* Au4AgSn3 (Pmm2): PBEsol+D3(BJ) near-Fermi-level density of states (DOS, window half-width ≈ 0.2 eV) 0.389 states/eV per atom
* RbCsGeBr4 (No. 107), +2% isotropic strain within the (110) plane: GW (G₀W₀@r2SCAN) computed smallest direct gap 2.294 eV
* PdIn (Pm-3m), +2.25% uniaxial strain along [111], other dimensions held: LDA+SOC lowest zone-center optical phonon frequency (negative if imaginary) 127.2 cm^-1
* BaZnCd3 (I4mm): DFT (LDA) near-Fermi-level density of states (DOS, window half-width ≈ 0.2 eV) 0.671 states/eV per atom
* PtAsTe (No. 31): MACE-MPA-0 (machine-learned potential) bulk modulus 98 GPa
* ferroelectric lithium niobate (No. 161): DFT (r2SCAN) cell volume per atom 10.6 Å³/atom [measured: volume = 10.63 Å³/atom (293 K, diffraction)]
* TaMoAs2 (Imm2): hybrid DFT (HSE06) computed band gap Eg 0.00 eV
* Al2BPAs2 (No. 156): DFT (r2SCAN) lattice parameter a 3.758 Å, c 9.383 Å, ρ 3.553 g/cm^3, average nearest-neighbour interatomic distance 2.252 Å, minimum distance from Al to its nearest neighbors 2.363 Å, distance from aluminum to the furthest atom in its first coordination sphere 2.427 Å
* InGaAl4N3P3 (Cm), +1.5% uniaxial strain along [100]: DFT-PBEsol lowest zone-center optical phonon frequency (negative if imaginary) 87.81 cm^-1
* AuCaBa2 (No. 38): DFT-PBEsol ΔEf -0.31 eV/atom
* As3O4I (No. 123): DFT-PBEsol cell volume per atom 14.5 Å³/atom
* TiCu3 (Pmmn): DFT (r2SCAN) lattice parameter a 4.270 Å, cell parameter along the b axis 5.383 Å, c 4.385 Å, ρ 7.859 g/cm^3, average nearest-neighbour interatomic distance 2.517 Å, minimum distance from Ti to its nearest neighbors 2.557 Å
* Sc2OSeF2 (R-3m): r2SCAN+rVV10 electron band mass 1.27 m0
* Ti2GaN (R-3m), +0.75% shear strain between [1-100] and [0001]: PET-OMat-S (machine-learned potential) (remark: without LO-TO splitting) ω_max(Γ) 599 cm^-1
* Sn2YZn (No. 123): hybrid DFT (HSE06) (remark: doubtful: the k-mesh, or the interpolation on it, may be too coarse) near-Fermi-level density of states (DOS, window half-width ≈ 0.2 eV) 0.469 states/eV per atom, mean magnitude of the group velocity on the Fermi surface 6.386 10⁵ m/s
* YGe2TaO8 (I-4m2): DFT-PBEsol ΔEf -2.44 eV/atom
* SnCoSi (No. 11): DFT-PBEsol cell volume per atom 15.5 Å³/atom
* SrLiSb (No. 129): DFT (LDA) cell volume per atom 26.0 Å³/atom [measured: SrLiSb (Pnma): volume = 27.29 Å³/atom (diffraction)]
* RhRuCaP2 (No. 119): HSE03 near-Fermi-level density of states (DOS, window half-width ≈ 0.2 eV) 0.273 states/eV per atom
* Sn3Pb7 (No. 12), same cell size and shape as In7Sn3: hybrid DFT (HSE06) (remark: doubtful) near-Fermi-level density of states (DOS, window half-width ≈ 0.2 eV) 0.400 states/eV per atom
* Ni2GeO6 (No. 12): hybrid DFT (HSE06) computed smallest direct gap 2.895 eV
* rock-salt PbTe (Fm-3m), +1.5% uniaxial strain along [110]: hybrid DFT (HSE06) computed band gap Eg 1.11 eV [measured: unstrained PbTe (Fm-3m): band gap = 0.3 eV (298 K)]
* BeMg3Se4 (No. 215): SOGGA bulk modulus 55 GPa
* Zr2Pt2GeSn (No. 160): DFT (LDA) computed smallest direct gap 1.408 eV
* Zn5Au (No. 189), -1% isotropic strain within the (0001) plane: r2SCAN+rVV10 computed band gap Eg 0.00 eV
* Pt2Nb3Mo3 (No. 155): DFT-PBEsol (remark: doubtful: the average over energy may be far from the value at the Fermi level itself, and can even change the other way) near-Fermi-level density of states (DOS, window half-width ≈ 0.2 eV) 1.228 states/eV per atom
* Cs2SeSO5 (No. 1): SevenNet-l3i5 (machine-learned potential) cell volume per atom 25.2 Å³/atom
* ordered SrTe0.25Se0.75 (No. 123): DFT (r2SCAN) ε(0) 11.2
* ordered Sn0.5Ge0.5S2 (No. 7): TASK (remark: doubtful) hole effective mass (harmonic mean over directions) 1.020 m0
* CuAg (No. 123): PET-OMAD-S (machine-learned potential) Voigt–Reuss–Hill shear modulus 41.36 GPa, polycrystalline Young's modulus (Hill) 112.3 GPa, C11 196.0 GPa, C12 85.62 GPa, C13 119.5 GPa, C33 142.6 GPa
* Ag4OBrI (I4mm): hybrid DFT (HSE06) ΔEf -0.24 eV/atom
* Sr2SeF2 (No. 139): DFT-PBEsol (remark: without LO-TO splitting) ω_max(Γ) 318 cm^-1